Simulation summary

formula; space group; system; observed; method; volume [Å³ per atom]
Li₄MoO₄; I4/m; -; -; MACE-MPA-0 (machine-learned potential); 11.3
CsKTeCl₆; F-43m; -; -; DFT (PBE); 32.7
W2O3S3; Cmm2; -0.5% uniaxial strain along [010]; -; PBE+D3(BJ); 22.6
Mg2GeSiO6; Cc; -; -; MACE-MPA-0 (machine-learned potential); 11.0
TaNb₅N₆; R32; -; -; PET-OMat-S (machine-learned potential); 11.1
ZnTe; -; biaxially strained by +0.5% in the (001) plane; unstrained ZnTe (F-43m): volume = 28.22 Å³/atom (diffraction); DFT (PBE); 29.6
SnGe4SiN8; C2/m; +1.2% biaxial strain in the (010) plane; -; PET-OMAD-S (machine-learned potential); 10.4
VMo₄Si₁₀; I4/mmm; +0.8% uniaxial strain parallel to [001]; -; PET-OMAD-S (machine-learned potential); 13.2
Co₂Ge; Pnma; biaxially strained by +1% in the (010) plane; -; DFT (PBEsol); 11.3
Ga₂AlP₂Sb; P3m1; -; -; r2SCAN meta-GGA; 23.0
Mg2Ti3O8; P63mc; -0.75% uniaxial strain along [0001]; -; SevenNet-l3i5 (machine-learned potential); 11.2
NaCuO; P4/mmm; -; NaCuO (I4/m): volume = 15.31 Å³/atom (diffraction); PBE+D3; 14.8